DFT results

Li3CaSbO5 [P-1] was studied in r²SCAN, harmonic, where its r2SCAN frequency of the lowest optical mode at Γ (negative values denote imaginary frequencies) equals 91 cm⁻¹, its max. phonon frequency at q = 0 (r2SCAN, without NAC) equals 703 cm⁻¹, its lowest cell-doubling phonon frequency (r2SCAN, negative if imaginary) equals -39 cm⁻¹, its r2SCAN imaginary soft-mode frequency (most negative value, 0 if none) equals -39 cm⁻¹ and its maximum phonon frequency (r2SCAN) equals 762 cm⁻¹.
Within r²SCAN+rVV10, harmonic, trigonal In4AsSe [P-3m1, No. 164] is found to have a r2SCAN frequency of the lowest optical mode at Γ (negative values denote imaginary frequencies) of 59 cm⁻¹, a max. phonon frequency at q = 0 (r2SCAN, without NAC) of 150 cm⁻¹, a lowest cell-doubling phonon frequency (r2SCAN, negative if imaginary) of 32 cm⁻¹, a r2SCAN imaginary soft-mode frequency (most negative value, 0 if none) of 0 cm⁻¹, a maximum phonon frequency (r2SCAN) of 173 cm⁻¹ and a mode-averaged phonon frequency ω_avg from the r2SCAN meta-GGA of 94 cm⁻¹.
tetragonal Mg2SeS [P-4m2, No. 115] was studied in r²SCAN, harmonic, where its r2SCAN frequency of the lowest optical mode at Γ (negative values denote imaginary frequencies) equals 108 cm⁻¹, its max. phonon frequency at q = 0 (r2SCAN, without NAC) equals 332 cm⁻¹, its lowest cell-doubling phonon frequency (r2SCAN, negative if imaginary) equals 61 cm⁻¹, its r2SCAN imaginary soft-mode frequency (most negative value, 0 if none) equals 0 cm⁻¹, its maximum phonon frequency (r2SCAN) equals 395 cm⁻¹ and its mode-averaged phonon frequency ω_avg from the r2SCAN meta-GGA equals 220 cm⁻¹.
Within r²SCAN, harmonic, tetragonal RhZr4N2 [I4/mmm, No. 139] is found to have a r2SCAN frequency of the lowest optical mode at Γ (negative values denote imaginary frequencies) of 75 cm⁻¹, a max. phonon frequency at q = 0 (r2SCAN, without NAC) of 479 cm⁻¹, a lowest cell-doubling phonon frequency (r2SCAN, negative if imaginary) of 41 cm⁻¹, a r2SCAN imaginary soft-mode frequency (most negative value, 0 if none) of 0 cm⁻¹, a maximum phonon frequency (r2SCAN) of 517 cm⁻¹ and a mode-averaged phonon frequency ω_avg from the r2SCAN meta-GGA of 248 cm⁻¹.
Within r²SCAN, harmonic, hexagonal GaZn2O2N [P63mc, No. 186] is found to have a r2SCAN frequency of the lowest optical mode at Γ (negative values denote imaginary frequencies) of 50 cm⁻¹, a max. phonon frequency at q = 0 (r2SCAN, without NAC) of 627 cm⁻¹, a lowest cell-doubling phonon frequency (r2SCAN, negative if imaginary) of 30 cm⁻¹, a r2SCAN imaginary soft-mode frequency (most negative value, 0 if none) of 0 cm⁻¹, a maximum phonon frequency (r2SCAN) of 711 cm⁻¹ and a mode-averaged phonon frequency ω_avg from the r2SCAN meta-GGA of 352 cm⁻¹.
Within r²SCAN, harmonic, monoclinic AlK3O3 [C2/m, No. 12] is found to have a r2SCAN frequency of the lowest optical mode at Γ (negative values denote imaginary frequencies) of 67 cm⁻¹, a max. phonon frequency at q = 0 (r2SCAN, without NAC) of 760 cm⁻¹, a lowest cell-doubling phonon frequency (r2SCAN, negative if imaginary) of -13 cm⁻¹ and a maximum phonon frequency (r2SCAN) of 810 cm⁻¹.
tetragonal WZr2N2 [P4/nmm, No. 129] was studied in r²SCAN, harmonic, where its r2SCAN frequency of the lowest optical mode at Γ (negative values denote imaginary frequencies) equals 88 cm⁻¹, its max. phonon frequency at q = 0 (r2SCAN, without NAC) equals 606 cm⁻¹, its lowest cell-doubling phonon frequency (r2SCAN, negative if imaginary) equals 44 cm⁻¹, its r2SCAN imaginary soft-mode frequency (most negative value, 0 if none) equals 0 cm⁻¹, its maximum phonon frequency (r2SCAN) equals 608 cm⁻¹ and its mode-averaged phonon frequency ω_avg from the r2SCAN meta-GGA equals 314 cm⁻¹.
Within r²SCAN, harmonic, cubic sodium fluoride (NaF) [Pm-3m, No. 221] is found to have a r2SCAN frequency of the lowest optical mode at Γ (negative values denote imaginary frequencies) of 189 cm⁻¹, a max. phonon frequency at q = 0 (r2SCAN, without NAC) of 189 cm⁻¹, a lowest cell-doubling phonon frequency (r2SCAN, negative if imaginary) of 62 cm⁻¹, a r2SCAN imaginary soft-mode frequency (most negative value, 0 if none) of 0 cm⁻¹, a maximum phonon frequency (r2SCAN) of 398 cm⁻¹ and a mode-averaged phonon frequency ω_avg from the r2SCAN meta-GGA of 210 cm⁻¹. Experiment gives NaF (Fm-3m) a highest zone-centre phonon of 250.5 cm⁻¹.
Within harmonic phonons (r²SCAN, with PBEsol+U's Born charges), LiTl2CrF6 [Fm-3m] (element: Li) is found to have a r2SCAN frequency of the lowest optical mode at Γ (negative values denote imaginary frequencies) of 62 cm⁻¹, a max. phonon frequency at q = 0 (r2SCAN, without NAC) of 500 cm⁻¹, a lowest cell-doubling phonon frequency (r2SCAN, negative if imaginary) of 24 cm⁻¹, a r2SCAN imaginary soft-mode frequency (most negative value, 0 if none) of 0 cm⁻¹, a maximum phonon frequency (r2SCAN) of 531 cm⁻¹ and a mode-averaged phonon frequency ω_avg from the r2SCAN meta-GGA of 219 cm⁻¹.
Within r²SCAN, harmonic, orthorhombic MoTiSi4 [F222, No. 22] is found to have a r2SCAN frequency of the lowest optical mode at Γ (negative values denote imaginary frequencies) of 198 cm⁻¹, a max. phonon frequency at q = 0 (r2SCAN, without NAC) of 454 cm⁻¹, a lowest cell-doubling phonon frequency (r2SCAN, negative if imaginary) of 130 cm⁻¹, a r2SCAN imaginary soft-mode frequency (most negative value, 0 if none) of 0 cm⁻¹, a maximum phonon frequency (r2SCAN) of 454 cm⁻¹ and a mode-averaged phonon frequency ω_avg from the r2SCAN meta-GGA of 290 cm⁻¹.
hexagonal tantalum phosphide (TaP) [P-6m2, No. 187] was studied in r²SCAN, harmonic, where its r2SCAN frequency of the lowest optical mode at Γ (negative values denote imaginary frequencies) equals 325 cm⁻¹, its max. phonon frequency at q = 0 (r2SCAN, without NAC) equals 367 cm⁻¹, its lowest cell-doubling phonon frequency (r2SCAN, negative if imaginary) equals 108 cm⁻¹, its r2SCAN imaginary soft-mode frequency (most negative value, 0 if none) equals 0 cm⁻¹, its maximum phonon frequency (r2SCAN) equals 410 cm⁻¹ and its mode-averaged phonon frequency ω_avg from the r2SCAN meta-GGA equals 257 cm⁻¹. As measured, TaP (I41md) has a highest zone-centre phonon of 411 cm⁻¹ (single crystal, Raman at room temperature).
Within r²SCAN+rVV10, harmonic, orthorhombic InCl2F [Immm, No. 71] is found to have a r2SCAN frequency of the lowest optical mode at Γ (negative values denote imaginary frequencies) of 106 cm⁻¹, a max. phonon frequency at q = 0 (r2SCAN, without NAC) of 503 cm⁻¹, a lowest cell-doubling phonon frequency (r2SCAN, negative if imaginary) of 29 cm⁻¹, a r2SCAN imaginary soft-mode frequency (most negative value, 0 if none) of -17 cm⁻¹ and a maximum phonon frequency (r2SCAN) of 573 cm⁻¹.
tetragonal Mn4CoN5 [I4/m, No. 87] was studied in r²SCAN, harmonic, where its r2SCAN frequency of the lowest optical mode at Γ (negative values denote imaginary frequencies) equals 188 cm⁻¹, its max. phonon frequency at q = 0 (r2SCAN, without NAC) equals 505 cm⁻¹, its lowest cell-doubling phonon frequency (r2SCAN, negative if imaginary) equals 123 cm⁻¹, its r2SCAN imaginary soft-mode frequency (most negative value, 0 if none) equals 0 cm⁻¹, its maximum phonon frequency (r2SCAN) equals 548 cm⁻¹ and its mode-averaged phonon frequency ω_avg from the r2SCAN meta-GGA equals 326 cm⁻¹.
NaBaMgGaSe4 [I-4] was studied in r²SCAN, harmonic, where its r2SCAN frequency of the lowest optical mode at Γ (negative values denote imaginary frequencies) equals 72 cm⁻¹, its max. phonon frequency at q = 0 (r2SCAN, without NAC) equals 297 cm⁻¹, its lowest cell-doubling phonon frequency (r2SCAN, negative if imaginary) equals 37 cm⁻¹, its r2SCAN imaginary soft-mode frequency (most negative value, 0 if none) equals 0 cm⁻¹, its maximum phonon frequency (r2SCAN) equals 326 cm⁻¹ and its mode-averaged phonon frequency ω_avg from the r2SCAN meta-GGA equals 146 cm⁻¹.
Within r²SCAN, harmonic, CsAg2TaTe4 [Ama2] is found to have a r2SCAN frequency of the lowest optical mode at Γ (negative values denote imaginary frequencies) of 20 cm⁻¹, a max. phonon frequency at q = 0 (r2SCAN, without NAC) of 215 cm⁻¹, a lowest cell-doubling phonon frequency (r2SCAN, negative if imaginary) of -5 cm⁻¹ and a maximum phonon frequency (r2SCAN) of 219 cm⁻¹.
Within r²SCAN, harmonic, tetragonal Zn3HgPt4 [P4/mmm, No. 123] is found to have a r2SCAN frequency of the lowest optical mode at Γ (negative values denote imaginary frequencies) of 38 cm⁻¹, a max. phonon frequency at q = 0 (r2SCAN, without NAC) of 217 cm⁻¹, a lowest cell-doubling phonon frequency (r2SCAN, negative if imaginary) of 18 cm⁻¹, a r2SCAN imaginary soft-mode frequency (most negative value, 0 if none) of 0 cm⁻¹, a maximum phonon frequency (r2SCAN) of 217 cm⁻¹ and a mode-averaged phonon frequency ω_avg from the r2SCAN meta-GGA of 124 cm⁻¹.
LaAlF6 [R-3m] was studied in r²SCAN, harmonic, where its r2SCAN frequency of the lowest optical mode at Γ (negative values denote imaginary frequencies) equals -50 cm⁻¹, its max. phonon frequency at q = 0 (r2SCAN, without NAC) equals 619 cm⁻¹, its lowest cell-doubling phonon frequency (r2SCAN, negative if imaginary) equals 79 cm⁻¹, its r2SCAN imaginary soft-mode frequency (most negative value, 0 if none) equals -50 cm⁻¹ and its maximum phonon frequency (r2SCAN) equals 717 cm⁻¹.
Within r²SCAN, harmonic, tetragonal Cu2BaS2 [I4/mmm, No. 139] (element: Ba) is found to have a r2SCAN frequency of the lowest optical mode at Γ (negative values denote imaginary frequencies) of 73 cm⁻¹, a max. phonon frequency at q = 0 (r2SCAN, without NAC) of 296 cm⁻¹, a lowest cell-doubling phonon frequency (r2SCAN, negative if imaginary) of 50 cm⁻¹, a r2SCAN imaginary soft-mode frequency (most negative value, 0 if none) of 0 cm⁻¹, a maximum phonon frequency (r2SCAN) of 296 cm⁻¹ and a mode-averaged phonon frequency ω_avg from the r2SCAN meta-GGA of 143 cm⁻¹.
ZnSiO3 [R3c] was studied in r²SCAN, harmonic, where its r2SCAN frequency of the lowest optical mode at Γ (negative values denote imaginary frequencies) equals 105 cm⁻¹, its max. phonon frequency at q = 0 (r2SCAN, without NAC) equals 842 cm⁻¹, its lowest cell-doubling phonon frequency (r2SCAN, negative if imaginary) equals 94 cm⁻¹, its r2SCAN imaginary soft-mode frequency (most negative value, 0 if none) equals 0 cm⁻¹, its maximum phonon frequency (r2SCAN) equals 883 cm⁻¹ and its mode-averaged phonon frequency ω_avg from the r2SCAN meta-GGA equals 449 cm⁻¹.
cubic NbTi3N4 [Pm-3m, No. 221] (at: R) was studied in r²SCAN, harmonic, where its r2SCAN frequency of the lowest optical mode at Γ (negative values denote imaginary frequencies) equals 195 cm⁻¹, its max. phonon frequency at q = 0 (r2SCAN, without NAC) equals 571 cm⁻¹, its lowest cell-doubling phonon frequency (r2SCAN, negative if imaginary) equals 120 cm⁻¹, its r2SCAN imaginary soft-mode frequency (most negative value, 0 if none) equals 0 cm⁻¹, its maximum phonon frequency (r2SCAN) equals 645 cm⁻¹ and its mode-averaged phonon frequency ω_avg from the r2SCAN meta-GGA equals 363 cm⁻¹.
Within r²SCAN, harmonic, CF-type monocalcium aluminate is found to have a r2SCAN frequency of the lowest optical mode at Γ (negative values denote imaginary frequencies) of 147 cm⁻¹, a max. phonon frequency at q = 0 (r2SCAN, without NAC) of 794 cm⁻¹, a wavenumber of the lowest-lying phonon that doubles the primitive unit cell at the r2SCAN level (negative for an unstable mode) of 92 cm⁻¹, a r2SCAN imaginary soft-mode frequency (most negative value, 0 if none) of 0 cm⁻¹, a maximum phonon frequency (r2SCAN) of 812 cm⁻¹ and a mode-averaged phonon frequency ω_avg from the r2SCAN meta-GGA of 441 cm⁻¹.
Within r²SCAN, harmonic, monoclinic Si3As4 [C2/m, No. 12] is found to have a r2SCAN frequency of the lowest optical mode at Γ (negative values denote imaginary frequencies) of 20 cm⁻¹, a max. phonon frequency at q = 0 (r2SCAN, without NAC) of 524 cm⁻¹, a lowest cell-doubling phonon frequency (r2SCAN, negative if imaginary) of 1 cm⁻¹, a r2SCAN imaginary soft-mode frequency (most negative value, 0 if none) of 0 cm⁻¹, a maximum phonon frequency (r2SCAN) of 524 cm⁻¹ and a mode-averaged phonon frequency ω_avg from the r2SCAN meta-GGA of 242 cm⁻¹.
Within r²SCAN, harmonic, cubic ZnPtSc2 [Fm-3m, No. 225] is found to have a r2SCAN frequency of the lowest optical mode at Γ (negative values denote imaginary frequencies) of 71 cm⁻¹, a max. phonon frequency at q = 0 (r2SCAN, without NAC) of 242 cm⁻¹, a lowest cell-doubling phonon frequency (r2SCAN, negative if imaginary) of 32 cm⁻¹, a r2SCAN imaginary soft-mode frequency (most negative value, 0 if none) of 0 cm⁻¹, a maximum phonon frequency (r2SCAN) of 287 cm⁻¹ and a mode-averaged phonon frequency ω_avg from the r2SCAN meta-GGA of 146 cm⁻¹.
Within r²SCAN, harmonic, tetragonal AlGaMgO4 [P4122, No. 91] is found to have a r2SCAN frequency of the lowest optical mode at Γ (negative values denote imaginary frequencies) of 169 cm⁻¹, a max. phonon frequency at q = 0 (r2SCAN, without NAC) of 762 cm⁻¹, a lowest cell-doubling phonon frequency (r2SCAN, negative if imaginary) of 111 cm⁻¹, a r2SCAN imaginary soft-mode frequency (most negative value, 0 if none) of 0 cm⁻¹, a maximum phonon frequency (r2SCAN) of 808 cm⁻¹ and a mode-averaged phonon frequency ω_avg from the r2SCAN meta-GGA of 443 cm⁻¹.